SrMo2TeO9 (P2_1, No. 4) | DFT (r2SCAN) | net moment 0.00 μB/atom
Sr2Sc2O5 (Ima2, No. 46) | DFT (r2SCAN) | net moment 0.00 μB/atom
YIn(AsO4)2 (I-4m2, No. 119) | G₀W₀@r2SCAN, before the exciton | theoretical band gap by G0W0, before the exciton 5.32 eV
IrAu8 (I4/mmm) | DFT (r2SCAN) | volume 17.1 Å³/atom
Ag2CdSiTe3Se (P1, No. 1) | r2SCAN+rVV10 | energy of formation -0.24 eV/atom
ZrTi2O6 (P1, No. 1) | r2SCAN+U | energy of formation -3.45 eV/atom
Bi24V2O41 (P222, No. 16) | hybrid DFT (HSE06) | volume 16.4 Å³/atom
Na2MnTiS4 (P2/m, No. 10) | DFT (r2SCAN) (remark: the magnetic order is undecided) | net moment 0.62 μB/atom
ScAsO3 (R3m, No. 160) | hybrid DFT (HSE06) | volume 14.6 Å³/atom
Ti2PbC (P6_3/mmc, No. 194) | DFT (r2SCAN) | density 8.39 g/cm³ | energy above competing phases -33 meV/atom | cohesive energy 5.63 eV/atom | states at Fermi level 0.51 per eV per atom; vs experimental value: density 8.55 g/cm³ (theoretical density from lattice parameters)
Ti2NbZn (P4/mmm), (110) surface | DFT (r2SCAN) | surface energy 1.94 J/m2
γ-Na2Ti3Cl8 | r2SCAN+rVV10 (remark: the magnetic order is undecided) | largest atomic moment 1.27 μB | magnetisation 0.08 T | lead of parallel spins over the best other order -44 meV per magnetic atom
Mn2Ti3Sn(PO4)6 (R3, No. 146) | hybrid DFT (HSE06) (remark: the magnetic order is undecided) | net moment 0.22 μB/atom
hexagonal cesium magnesium chloride (P6_3/mmc, No. 194) | an optimally tuned hybrid (PBE-based, with a spin-orbit correction) | theoretical excess of the least direct gap over the band gap, by the optimally tuned hybrid 0.00 eV
KC6O3NH4 (P21/c) | HSE06+D3 | volume 11.1 Å³/atom
CaMnGe (P4/nmm) | PBEsol+DMFT at 600 K with a fixed double counting | magnetic ions' share of the states at the poorer edge of the gap by DMFT, taken as 0 if there is no gap or a wide band sets it 0.00 % | mean lasting moment of the Mn atoms by DMFT 3.52 μB
LiClO4·3H2O (P63mc) | hybrid DFT (HSE06) | theoretical least direct gap 7.75 eV
CaAg2Te2 (P-3m1, No. 164) | AFQMC on cohesion (with the RPA's size correction) | cohesive energy by AFQMC 3.212 eV per atom | share of the cohesive energy that comes from correlation 42 %
RbLiHgS2 (I-4m2, No. 119) | a learned potential, harmonic, on a structure that the potential relaxed and DFT didn't | lowest optical phonon at Γ (negative if imaginary) by a learned potential 55 cm⁻¹ | highest phonon at Γ without the LO shift by a learned potential 329 cm⁻¹ | lowest phonon among the waves that double the cell (negative if imaginary) by a learned potential 27 cm⁻¹ | most imaginary phonon (negative, or 0 if there is none) by a learned potential 0 cm⁻¹ | top of the phonon spectrum by a learned potential 369 cm⁻¹ | mean phonon frequency by a learned potential 171 cm⁻¹
alpha-lithium gallate (R-3m, No. 166) | DFT (r2SCAN) | theoretical band gap 4.88 eV; vs experimental value: LiGaO2 (Pna21): band gap 5.6 eV (powder, optical band gap)
Cd4Se3S(120) surface (Pmn2_1, No. 31) | r2SCAN+rVV10 | surface energy 0.46 J/m2
Ti4Fe3Rh (P4/mmm, No. 123) | DFT (r2SCAN) | largest atomic moment 1.48 μB | magnetisation 0.11 T | size of the spin polarisation at Fermi level 46 %
chalcopyrite copper aluminum diselenide | r2SCAN+rVV10 | shear modulus 31 GPa | Young's modulus 82 GPa
CaAl2Si2 (P-3m1, No. 164) | DFT (r2SCAN) | volume 21.1 Å³/atom; vs experimental value: volume 21.11 Å³/atom (diffraction)